At the vdW-DF-C09 level, Cu3In2Sb in Amm2 shows a formation energy per atom of 0.2 eV per atom.

According to HSE06, La5Pb3Zn in P63/mcm (+1.6% biaxial strain in (0001), no Poisson relaxation) has a computed energy gap of 0.0 eV.

At the vdW-DF-cx level, RbNa2Bi in Fm-3m (remark: doubtful: so small a gap may close between the k-points) shows a computed energy gap of 0.1 eV.

At the r²SCAN level, Fe3Pt in P2/m shows a magnetization M of 2.3 μB/atom. As measured, Fe0.75Pt0.25 (Pm-3m) has a saturation moment per atom of 2.15 μB.

At the v2-sregTM level, La4NiPt3Sn2 in Cm shows a mean density of states in a window of roughly ±0.2 eV centred on E_F of 0.698 states/eV per atom.

At the HSE06+D3 level, C11H7N in P21 shows a computed energy gap of 3.5 eV.

At the GGA-PBEsol level, FeMg5Y3 in P-62m (remark: not the ground state) shows an atomic volume of 24 Å^3/atom.

At the r²SCAN+D3(BJ) level, C12H10CuN12 in P-1 (-0.75% (001) biaxial strain) shows a longest H–X distance (X = first-shell neighbor) of 1.083 Å and an ε_⊥ (normal to the (001) plane) of 0.364 %.

According to N12, Bi2MnO6 in P-31m (remark: not the ground state) has a formation energy per atom of -1.0 eV per atom.

According to GW (G₀W₀@r²SCAN), PdSe3Si in C2/m (+2% axial strain in the [100] direction) has a computed minimum vertical band gap of 2.325 eV.

According to LDA, S2Sc2Te in I4/mmm (remark: doubtful: the gap is so narrow that the bands may be inverted) has an average electron effective mass of 0.24 mₑ.

According to MACE-MPA-0 (machine-learned potential), MgPb5Se6 in R32 has a lowest zone-centre optic mode frequency (negative when imaginary) of 13.83 cm^-1.

At the MS1 level, Ge3S3Sc2Te3 in R3m (remark: doubtful: it includes the strain energy of another functional's geometry) shows a formation energy per atom of -0.7 eV per atom.

At the MS-PBEl level, AlLaPd in P-6m2 shows an atomic volume of 24 Å^3/atom.

At the GGA-PBEsol level, AuCu in Pm-3m (+1.2% (001) biaxial strain) shows a computed energy gap of 0.0 eV.

At the HSE06+BSE level, C12H10Cl2HgN2O4 in P-1 shows a binding energy E_b of the lowest-energy direct exciton of 1.481 eV.

According to HSE06+D3, F4Xe in I4/m has a computed minimum vertical band gap of 5.379 eV.

According to r²SCAN+D3(BJ), ZnO in P3m1 (+1.2% biaxial strain in the (0001) plane) has a hole eff. mass (directional harmonic avg.) of 0.576 mₑ. As measured, unstrained ZnO (P63mc) has a hole mass of 0.59 m_e (overall value).

According to SevenNet-0 (machine-learned potential), L12 SnNi3 in Pm-3m has a bulk modulus K of 172 GPa.

At the r²SCAN-L level, AgAlCuPt in F-43m shows a mean density of states in a window of roughly ±0.2 eV centred on E_F of 0.327 states/eV per atom and an average band velocity magnitude at E_F of 10.57 10⁵ m/s.

According to GGA-PBEsol, OSeZn2 in P4/nmm has an atomic volume of 15 Å^3/atom.

According to PBEsol+D3(BJ), Ba2AlGaSn2H2 in P3m1 (+0.75% uniaxial strain along [0001]) has a computed energy gap of 0.4 eV.

At the HSE06 level, TiZr2C2 in Immm (remark: without LO-TO splitting) shows a highest phonon wavenumber at q = 0 (without LO–TO splitting) of 630 cm^-1.

At the HSE06+D3(BJ) level, C24H12B2N4S4 in P-1 (under 1.5 GPa) shows a computed minimum vertical band gap of 1.228 eV.